Computed values

[DFT (PBE)] CdZn3O4 (space group P3m1), +1.5% biaxial strain in the (0001) plane: cell volume per atom = 13.7 Å^3/atom
[r2SCAN+rVV10] Zr4Hf3N7 (space group C2/m), +2% (001) biaxial strain: D(E) averaged from about 0.4 eV below to about 0.4 eV above EF = 0.291 states/eV per atom
[DFT (PBE)] Y3Si6N11 (space group P4bm): cell volume per atom = 12.1 Å^3/atom
[LAK] PbTiN2 (space group R-3m), under 8 GPa: calculated band gap = 0.00 eV
[DFT (PBE)] SnC (space group P63/mmc), at the lattice parameters of TiC: calculated band gap = 0.00 eV
[DFT-LDA] Ga3AlB2N6 (space group Amm2) (remark: doubtful: it includes the strain energy of another functional's geometry): E_f = -0.81 eV/atom
[DFT (PBEsol)] cubic perovskite CsGeI3 (remark: doubtful: the gap is so narrow that the bands may be inverted): CBM effective mass = 0.06 mₑ
[MACE-MPA-0 (machine-learned potential)] WNbCSi (space group R3m), ε_biax = +3.6% in the (0001) plane, all other strains zero: total energy per atom referenced to zero strain = 36.10 meV/atom, average in-plane stress (σxx + σyy)/2 (tensile > 0) = 10.85 GPa
[DFT (PBEsol)] InI3O9 (space group P63): mass density = 5.207 g cm⁻³, nearest-neighbor distance averaged over all atoms = 1.855 Å, a = 9.536 Å, mean bond length between the In site and its 6 nearest neighbours = 2.155 Å; vs observed: a = 9.541, c = 5.266 Å (293 K, diffraction)
[DFT (PBE)] vaterite CaCO3 (Ama2 model), ε_biax = +2% in the (001) plane, all other strains zero: CBM effective mass = 0.95 mₑ
[PET-OMat-S (machine-learned potential)] ZnV2O4 (space group I41/amd) (remark: doubtful): lowest ω_opt(Γ) (< 0 if imaginary) = 164.1 cm-1
[DFT-LDA] La3FeAl2O9 (space group P4/mmm) (remark: doubtful): largest local magnetic moment (spin contribution) = 2.879 μ_B
[PET-MAD-S 1.6 (machine-learned potential)] Al3P2Sb (space group P3m1): bulk modulus = 68 GPa
[DFT (PBEsol)] Mg2GeSiP4 (space group I-4), at 10 GPa: calculated band gap = 0.27 eV
[PBE+D3(BJ)] LiAlNBr (space group R3m): mass density = 3.029 g cm⁻³, nearest-neighbor distance averaged over all atoms = 2.026 Å, a = 3.554 Å, c-axis lattice parameter = 19.23 Å, mean bond length between the Li site and its 3 nearest neighbours = 2.071 Å
[DFT (PBE)] Sc2In3BN6 (space group Cm): mean bond length between the B site and its 6 nearest neighbours = 2.157 Å